DFT results

HSE06+BSE predicts that Sr2Al2O5 in C2/m has an index of refraction n at a wavelength of 589 nm accounting for electron-hole attraction of 1.879.
G0W0+BSE gives β-BeO an index of refraction n at a wavelength of 589 nm accounting for electron-hole attraction of 1.719. In experiments on BeO (hexagonal, P63mc), the refractive index is 1.72 (at 589 nm).
G0W0+BSE predicts that In2GaF5 in I4mm (+2% uniaxial strain along [110]) has an index of refraction n at a wavelength of 589 nm accounting for electron-hole attraction of 1.893.
HSE06+BSE predicts that zinc-blende BeS in F-43m (+2% uniaxial strain along [110], other dimensions held) has an index of refraction n at a wavelength of 589 nm accounting for electron-hole attraction of 2.495.
HSE06+BSE gives Sr4TeS3 in Pm-3m an index of refraction n at a wavelength of 589 nm accounting for electron-hole attraction of 2.520.
G0W0+BSE predicts that AlN has an index of refraction n at a wavelength of 589 nm accounting for electron-hole attraction of 2.077. Measurements on AlN (P63mc) find a refractive index of 2.15 (at 413.3 nm).
HSE06+BSE predicts that HfZrO4 in P2/c has an index of refraction n at a wavelength of 589 nm accounting for electron-hole attraction of 2.094.
HSE06+BSE gives Ba3In3Ge2SbO14 in P321 an index of refraction n at a wavelength of 589 nm accounting for electron-hole attraction of 1.956.
HSE06+BSE gives KAlO2 in Pna21 an index of refraction n at a wavelength of 589 nm accounting for electron-hole attraction of 1.679. Experimentally, KAlO2 (cubic, Fd-3m) has a refractive index of 1.603 (single crystal, at 589 nm).
HSE06+BSE predicts that Ca2SnO4 in Pbam (-3% biaxial strain in the (001) plane) has an index of refraction n at a wavelength of 589 nm accounting for electron-hole attraction of 2.039.
HSE06+BSE gives MgLu2SiO6 in R-3 an index of refraction n at a wavelength of 589 nm accounting for electron-hole attraction of 2.057.
HSE06+BSE predicts that K2Li2SSe in P4mm has an index of refraction n at a wavelength of 589 nm accounting for electron-hole attraction of 2.218.
HSE06+BSE gives Cd2Zr3O8 in C2/m (-2.4% uniaxial strain along [001], other dimensions held) an index of refraction n at a wavelength of 589 nm accounting for electron-hole attraction of 2.173.
HSE06+BSE predicts that K2NiF4-type Ca2SiO4 in I4/mmm (+1% biaxial strain in the (100) plane) has an index of refraction n at a wavelength of 589 nm accounting for electron-hole attraction of 1.965. Experiment gives unstrained Ca2SiO4 (larnite) a refractive index of 1.715 (at 589 nm, single tabulated value).
HSE06+BSE gives HfSnO4 in I-4m2 an index of refraction n at a wavelength of 589 nm accounting for electron-hole attraction of 2.040.
G0W0+BSE gives MgBe2ZnS4 in P-42m (+1% biaxial strain in the (001) plane) an index of refraction n at a wavelength of 589 nm accounting for electron-hole attraction of 2.329.
G0W0+BSE predicts that Ba6MgZnO8 in R32 has an index of refraction n at a wavelength of 589 nm accounting for electron-hole attraction of 2.054.
HSE06+BSE gives InGaAl2N4 in P-42m an index of refraction n at a wavelength of 589 nm accounting for electron-hole attraction of 2.432.
HSE06+BSE predicts that CaGe4O9 in C2 has an index of refraction n at a wavelength of 589 nm accounting for electron-hole attraction of 1.878.
HSE06+BSE predicts that BiNbO4 in C2/c (-2% biaxial strain in the (001) plane) has an index of refraction n at a wavelength of 589 nm accounting for electron-hole attraction of 2.658.
HSE06+BSE gives SrZnOS in P63mc an index of refraction n at a wavelength of 589 nm accounting for electron-hole attraction of 2.344.
G0W0+BSE predicts that KLiTe in P-6m2 has an index of refraction n at a wavelength of 589 nm accounting for electron-hole attraction of 2.193.
HSE06+BSE predicts that Y2O2Se in P-3m1 (+2.4% biaxial strain in the (0001) plane) has an index of refraction n at a wavelength of 589 nm accounting for electron-hole attraction of 2.346.
HSE06+BSE predicts that GaAl3N4 in C2/m (-0.5% biaxial strain in the (001) plane) has an index of refraction n at a wavelength of 589 nm accounting for electron-hole attraction of 2.397.
HSE06+BSE gives MgIn2HfO6 in R3 an index of refraction n at a wavelength of 589 nm accounting for electron-hole attraction of 2.135.
HSE06+BSE predicts that GaAl2N3 in P-3m1 (at 6 GPa) has an index of refraction n at a wavelength of 589 nm accounting for electron-hole attraction of 2.419. As measured, GaAl2N3 (alloy, P63mc) has a refractive index of 2.174 (film, in the basal plane, prism coupling at 632.8 nm).
HSE06+BSE gives LaLuY2O6 in Pm (+0.5% uniaxial strain along [100]) an index of refraction n at a wavelength of 589 nm accounting for electron-hole attraction of 2.147.
HSE06+BSE predicts that chalcopyrite MgSiN2 in I-42d (+2% biaxial strain in the (001) plane) has an index of refraction n at a wavelength of 589 nm accounting for electron-hole attraction of 2.166.
HSE06+BSE predicts that MgGeZn2O4 in Pmm2 (on the lattice of MgSnZn2O4) has an index of refraction n at a wavelength of 589 nm accounting for electron-hole attraction of 2.453.
HSE06+BSE gives MgZnO2 in Pmmn (at 4 GPa) an index of refraction n at a wavelength of 589 nm accounting for electron-hole attraction of 1.944.
HSE06+BSE gives BaRaZrSnO6 in F-43m an index of refraction n at a wavelength of 589 nm accounting for electron-hole attraction of 2.173.
HSE06+BSE gives GaAl2P3 in P3m1 (at 4 GPa) an index of refraction n at a wavelength of 589 nm accounting for electron-hole attraction of 3.215.